First-principles data

Formula  Symmetry  Case  Theory  Remark  Result  experiment
Ba2ZnGeSi2  #44  -  PBEsol with the coupling to phonons  -  electronic specific heat coefficient γ 7.48 mJ/(mol K²)  -
cubic antiperovskite Mg3AsN  -  -  HSE06  -  formation energy per atom -0.81 eV atom⁻¹  -
SrZnBr4  #88  -  r²SCAN+rVV10  -  volume per atom 29.5 Å³/atom  -
Ag4PbSI4  #186  -  r2SCAN  -  formation energy per atom -0.36 eV atom⁻¹  -
Rh2Si3Te3  R-3  -  HSE06  -  theoretical band gap 0.93 eV  -
Mg2Ti2CO3  #166  -  r2SCAN  -  phonon-limited resistivity at 300 K along the most conductive direction (r2SCAN) 22.72 μΩ·cm; maximum-to-minimum directional resistivity ratio from the r²SCAN functional 784.13; phonon-limited resistivity at 77 K from the Ziman formula (r2SCAN) 1.89 μΩ·cm; r2SCAN relative temperature coefficient of the electron-phonon resistivity, d(ln ρ)/dT, at 300 K 0.45 % per K; Drude relaxation time at 300 K (r2SCAN) 9.2 fs; unscreened plasma frequency ω_p from the r²SCAN functional 3.96 eV  -
LiCa4Rh3H12  Im-3m  -  r2SCAN  -  net magnetic moment μ 0.00 μ_B/atom  -
KFeSe2  #12  -  r2SCAN  -  calculated density 3.64 g/cm³; energy relative to competing phases 11 meV atom⁻¹; atomisation energy per atom 3.56 eV atom⁻¹  -
ordered Zr0.5Ti0.5S3  #6  -  HSE06+D3  -  theoretical direct band gap 1.48 eV; calculated density 3.70 g/cm³; energy relative to competing phases 19 meV atom⁻¹  -
LiSbS2  #141  -  HSE06  -  formation energy per atom -0.68 eV atom⁻¹  -
ZrMoTe4  P2/m  -  r²SCAN+rVV10  -  theoretical band gap 0.00 eV  -
NaIO2F2  #63  -  r²SCAN+rVV10  -  calculated density 4.03 g/cm³; energy relative to competing phases -55 meV atom⁻¹; atomisation energy per atom 3.22 eV atom⁻¹  -
CsZnSb  #187  -  at 0 K, r²SCAN+rVV10  -  maximum clamped Pockels coefficient r^S 3.56 pm/V; maximum n³r (clamped) 136.3 pm/V; clamped (n³r/ε)_max with ε along the field 9.42 pm/V  -
cadmium chloride  #166  -  TASK  -  theoretical band gap 5.62 eV  band gap 6.4 eV (single crystal, near-normal-incidence reflectance)
K2P3  #69  -  r²SCAN+rVV10  -  theoretical E_P at the smallest direct gap 0.02 eV; theoretical absorption onset offset E_onset − E_g 0.41 eV  -
Mg5ScAl7Si5N18  P1  -  r2SCAN  -  largest e_33 over all crystal orientations 1.82 C/m2; largest d_33 over all crystal orientations 7.6 pC/N; g_33,max 67.2 mV m/N; largest shear component of the piezoelectric tensor d_ij 9.3 pC/N; hydrostatic piezoelectric charge coefficient 1.6 pC/N; maximum thickness-mode coupling k_t² for longitudinal bulk acoustic waves 9.7 %  -
zirconium nitride bromide  #59  -  r²SCAN+rVV10  -  m*_DOS,e 1.42 m₀; effective electron mass m_n* in the direction of lowest mass 0.34 m₀; interband spacing to the next-higher band at the electron band edge 1.42 eV; hole DOS mass 1.30 m₀; smallest principal effective mass of holes 0.41 m₀; maximum eigenvalue of the hole effective-mass tensor 11.03 m₀  -
ordered Cs0.5K0.5Au  #187  -  r²SCAN+rVV10, for the best-conducting or the mean polarisation  -  lowest plasmon energy for the most conductive or the average polarisation 5.97 eV  -
Sr2PdO3  #71  -  r²SCAN with independent particles and r²SCAN's gap, where absorption reaches 1 per μm  by direct transitions alone, 1.56 eV above the indirect gap  photon energy at which the absorption coefficient reaches 1 μm⁻¹ 2.14 eV  -
BaCu2Zn  #166  wavelength: 555, thickness: 10  PBEsol, from the optical spectrum  -  plasma frequency of the Drude term 5.14 eV  -
CaZn2O3  R3m  -  r2SCAN  -  electron effective mass 0.32 m₀  -
AcRu2Ge2  #139  -  r2SCAN  -  net magnetic moment μ 0.00 μ_B/atom  -
tellurium dioxide  #26  -  HSE06  -  theoretical direct band gap 4.32 eV  TeO2 (alpha-TeO2 (paratellurite), P41212): smallest direct gap 3.79 eV (powder, diffuse reflectance spectroscopy)
LiGa2  #194  -  r2SCAN  -  net magnetic moment μ 0.00 μ_B/atom  -
Na2AgInF6  #146  -  HSE06  -  theoretical band gap 4.53 eV  -
phosphonitrilic chloride  #152  -  r²SCAN+D4  -  volume per atom 23.1 Å³/atom  PNCl2 (Pnma): volume 23.65 Å³/atom (diffraction)
PdBe5  #216  -  PBEsol  -  resistivity anisotropy ρ_max/ρ_min 1.00; smallest principal value of the phonon-limited resistivity tensor at 300 K 26.72 μΩ·cm; electrical resistivity of a square nanowire 8 nm wide at 300 K 65.8 μΩ·cm; Drude relaxation time at 300 K 20.6 fs; Drude plasma frequency ω_p from PBEsol 2.98 eV; electron-phonon resistivity at 77 K in the Ziman approximation 1.81 μΩ·cm  -
Li2Au2Sn  #166  -  PBEsol  -  net magnetic moment μ 0.00 μ_B/atom  -
molybdenum disulfide  #12  -  vdW-DF-cx  -  theoretical band gap 0.00 eV  -
Ba3WO5Cl2  #44  -  r2SCAN  -  net magnetic moment μ 0.00 μ_B/atom  -
LaAcAl2O6  Fm-3m  -  HSE06  -  theoretical direct band gap 5.18 eV; theoretical band gap with SOC 5.04 eV  -
TaRuGe  #62  -  r2SCAN  -  volume per atom 15.3 Å³/atom  -